First-principles data

Q: What does PBEsol give for ordered Ba₁.₅Ca₀.₅Ti₂O₅ (I4/mmm, no. 139)?
A: The magnetic moment is 0.02 μB per atom.

Q: What does r2SCAN+rVV10 give for I₄MgV (P2/m, no. 10)?
A: The magnetic moment is 0.50 μB per atom.

Task: estimate the LDA (VWN) result for CoNi (Pmma, no. 51) (at 20 GPa).
Answer: magnetic moment 1.12 μB per atom
Experimentally, Co0.5Ni0.5 (alloy, Fm-3m) at ambient pressure has a saturation moment per atom of 1.14 μB.

Task: estimate the LDA result for Cl₆Cs₂Re (Fm-3m, no. 225).
Answer: magnetic moment 0.33 μB per atom

Task: estimate the PBEsol+SOC result for CuNpOSb (P4/nmm, no. 129).
Answer: magnetic moment 0.72 μB per atom

Task: estimate the PBEsol result for Co₂Ni₅Ru₅ (C2/m, no. 12) (constrained to the Fe₅Co₂Ni₅ lattice).
Answer: magnetic moment 0.12 μB per atom

Q: What does rVV10 give for S₆Se₂Ta₃V (P3m1, no. 156) (remark: doubtful: a missing or small moment may come from starting with too little spin, or none)?
A: The magnetic moment is 0.10 μB per atom.

Task: estimate the PBEsol result for Co₃Pd (Pmmn, no. 59).
Answer: magnetic moment 1.38 μB per atom

Q: What does PBEsol give for Co₂Ga₂IrMn₂Pd (Pmmm, no. 47)?
A: The magnetic moment is 1.12 μB per atom.

Q: What does LDA give for Co₂Ni₃Pt₂ (C2/m, no. 12) (uniaxially strained by +0.8% along [010])?
A: The magnetic moment is 0.86 μB per atom.

Q: What does PBEsol give for awaruite (FeNi₃) ((111) biaxial strain, ε = +1.5%)?
A: The magnetic moment is 1.19 μB per atom.
Experimentally, unstrained Fe0.25Ni0.75 (Pm-3m) has a saturation moment per atom of 1.22 μB (single crystal, 300 K, atomically ordered, volume magnetization).

Q: What does HSE06 give for O₃VZn (R-3, no. 148)?
A: The magnetic moment is 0.20 μB per atom.

Q: What does LDA+U give for MnC₁₈N₅H₁₆O₄ (P-1, no. 2)?
A: The magnetic moment is 0.09 μB per atom.

Task: estimate the MS1 result for CoIn₃Ni₂ (P-3m1, no. 164).
Answer: magnetic moment 0.31 μB per atom

Q: What does r²SCAN give for Co₃MoPt₃Ti (P-4m2, no. 115) ((001) biaxial strain, ε = -0.75%)?
A: The magnetic moment is 0.48 μB per atom.

Task: estimate the PBEsol+U result for Rb2PuO2Cl4 (C2/m) (+2.4% biaxial strain in the (001) plane).
Answer: magnetic moment 0.22 μB per atom

Task: estimate the r²SCAN result for Hg2CuTi-type CoGeMn₂ ((001) biaxial strain, ε = -0.75%) (remark: doubtful: the run may have ended in a false, metastable or unconverged electronic or spin state).
Answer: magnetic moment 2.23 μB per atom
Experiment gives unstrained CoGeMn2 (F-43m) a saturation moment per atom of 0.7475 μB (polycrystal, 5 K, SQUID).

Q: What does r2SCAN+rVV10 give for BiFeO₃ (P4mm, no. 99) (uniaxially strained by +2.4% along [110])?
A: The magnetic moment is 0.00 μB per atom.
In experiments on BiFeO3 (perovskite), the saturation moment per atom is 0.01 μB (in a saturating field, 5 K, weak ferromagnetism of canted antiferromagnet, epitaxial film, SQUID magnetometry).

Task: estimate the PBEsol result for CoFe₃Si₄ (R3, no. 146).
Answer: magnetic moment 0.20 μB per atom

Task: estimate the LDA result for Co4IrPtNi2Al8 (Fmm2) (on the lattice of Ru4IrPtNi2Al8).
Answer: magnetic moment 0.08 μB per atom

Task: estimate the rMS-RPBEl result for FeGaZn (Pmmm, no. 47).
Answer: magnetic moment 0.49 μB per atom

Task: estimate the LDA+SOC result for Pd₂Si₂U (I4/mmm, no. 139) (+3.6% equibiaxial strain in (001), other strain components zero).
Answer: magnetic moment 0.00 μB per atom

Q: What does BEEF-vdW give for Al₃Co₂Ni₃ (Amm2, no. 38) (at 2.5 GPa)?
A: The magnetic moment is 0.15 μB per atom.

Q: What does WC give for Co₄PtW (F-43m, no. 216)?
A: The magnetic moment is 0.41 μB per atom.

Q: What does EV93 give for CoO₆Sr₃Zn (R-3c, no. 167) (spin-polarized, FM)?
A: The magnetic moment is 0.09 μB per atom.

Q: What does r²SCAN give for MnTe (P63/mmc) (+1% biaxial strain in the (0001) plane)?
A: The magnetic moment is 0.00 μB per atom.

Task: estimate the r²SCAN result for Ni7Au2 (P-62m).
Answer: magnetic moment 0.57 μB per atom

Task: estimate the r²SCAN result for Cu₄O₉P₂ (Pnma, no. 62).
Answer: magnetic moment 0.27 μB per atom

Q: What does PBEsol give for Co₆Rh (C2/m, no. 12)?
A: The magnetic moment is 1.49 μB per atom.

Task: estimate the LDA result for AgAl₂FeRh₄ (P4/mmm, no. 123).
Answer: magnetic moment 0.55 μB per atom

Q: What does TASK give for Mg₃O₄V (Cmmm, no. 65)?
A: The magnetic moment is 0.00 μB per atom.

Q: What does r²SCAN give for CuNiO₃SeSr₂ (P4/nmm, no. 129)?
A: The magnetic moment is 0.15 μB per atom.